{"compound": "monoclinic HfO2", "space_group": "P21/c", "system": "+3% biaxial strain in the (100) plane", "method": "PET-OMat-S (machine-learned potential)", "volume [Å³/atom]": 12.1, "observed": "unstrained HfO2 (P21/c): volume 11.53 Å³/atom (diffraction)"}
{"compound": "pyrochlore Cd2Sb2O7", "system": "+2% uniaxial strain along [001]", "method": "PET-OMAD-S (machine-learned potential)", "volume [Å³/atom]": 12.6}
{"compound": "In3Cu5O4", "space_group": "Pm", "system": "at 8 GPa", "method": "PET-MAD-S 1.6 (machine-learned potential)", "volume [Å³/atom]": 13.4}
{"compound": "AuCuSn2", "space_group": "P-3m1", "system": "-2.4% biaxial strain in the (10-10) plane", "method": "PBEsol", "volume [Å³/atom]": 20.3}
{"compound": "Sn4GeS5Se5", "space_group": "P3m1", "system": "-1% uniaxial strain along [11-20]", "method": "PBE+D3(BJ)", "volume [Å³/atom]": 23.2}
{"compound": "TeSeMoO9", "space_group": "Amm2", "method": "SevenNet-l3i5 (machine-learned potential)", "volume [Å³/atom]": 13.6}
{"compound": "NiAs-type CrSb", "space_group": "P63/mmc", "system": "at 5 GPa", "method": "PBEsol", "volume [Å³/atom]": 18.4, "observed": "CrSb (P63/mmc) at ambient pressure: volume 19.88 Å³/atom (diffraction)"}
{"compound": "NbTaAl6", "space_group": "C2/m", "method": "PET-OMat-S (machine-learned potential)", "volume [Å³/atom]": 16.0}